First-principles data

## Ga4TeSSe2, sheet
MACE-MPA-0 (machine-learned potential) results
remark: without LO-TO splitting
highest optical phonon frequency at Γ: 281 cm-1

## ordered Ba0.5Ca0.5Ti0.5Zr0.5O3 (F-43m, No. 216)
rigid-ion Morse (force field) results
remark: without LO-TO splitting
highest optical phonon frequency at Γ: 919 cm-1

## WMoS2Se2 (P-6m2), at 8 GPa
LDA results
remark: without LO-TO splitting
highest optical phonon frequency at Γ: 478 cm-1

## ScPb2NbO6 (scandium lead niobium oxide) (Amm2, No. 38), (001)-plane biaxial strain: -2%
PBEsol results
remark: without LO-TO splitting
highest optical phonon frequency at Γ: 777 cm-1

## ordered Ba0.5Sr0.5HfO3 (Fm-3m, No. 225)
MACE-MPA-0 (machine-learned potential) results
remark: without LO-TO splitting
highest optical phonon frequency at Γ: 794 cm-1

## yttrium oxide (Y2O3) (P6/mmm, No. 191), at the lattice parameters of La2O3
PBE results
remark: without LO-TO splitting
highest optical phonon frequency at Γ: 471 cm-1
expt.: unstrained Y2O3 (Ia-3): highest zone-centre phonon 592 cm⁻¹ (powder, Raman)

## HfGeO4 (I-4m2), on the lattice of HfSiO4
LDA results
remark: without LO-TO splitting
highest optical phonon frequency at Γ: 866 cm-1

## Pt-Co-Pd compound PtCo5Pd2 (P3m1, No. 156)
EAM (force field) results
remark: without LO-TO splitting
highest optical phonon frequency at Γ: 313 cm-1